DFT-PBEsol predicts that Ac4N2SeO2 (No. 12) has a hole mass (harmonic mean over directions) of 0.711 m_e and a highest zone-centre vibration of the computed cell of 496.1 cm⁻¹.
DFT (r2SCAN) gives NbSi2C3 (Imm2) a density of 4.434 g/cm³, a mean distance to the nearest neighbour of 1.925 Å, a lattice constant a of 3.126 Å, a lattice constant b of 9.756 Å, a lattice constant c of 4.546 Å and a mean distance from the Nb site to its 4 nearest neighbours of 2.121 Å.
rev-vdW-DF2 predicts that SnSiGe2 (R3m) (+3% biaxial strain in the (0001) plane, other dimensions held) has a computed band gap of 0.00 eV.
Experimentally, unstrained Hf (P63/mmc) has an electron–phonon coupling constant of 0.34 (empirical, from tunnelling, Tc and specific heat). DFT-PBEsol gives alpha-Hf ((10-10) biaxial strain, ε = +0.5%) a lowest optical phonon at the zone centre (negative if imaginary) of 78.19 cm⁻¹, an electron-phonon coupling constant λ of 0.412 and an electrons' mean free path at 300 K of 4.986 nm.
DFT-PBEsol gives La2AuO2 (No. 139) (lattice fixed to that of Y2AuO2) a resistivity times mean free path, ρλ (along c) of 324.6 10⁻¹⁶ Ω m².
DFT-PBEsol gives Ga2AlIn2As5 (No. 160) a volume of 24.9 Å³/atom.
PET-OMAD-S (machine-learned potential) gives LiTiPdGa (No. 216) a volume of 14.0 Å³/atom.
As measured, unstrained ZnSnSb2 (I-42d) has a band gap of 0.4 eV. DFT-PBEsol gives chalcopyrite ZnSnSb2 ((110) biaxial strain, ε = -0.75%) a computed band gap of 0.00 eV.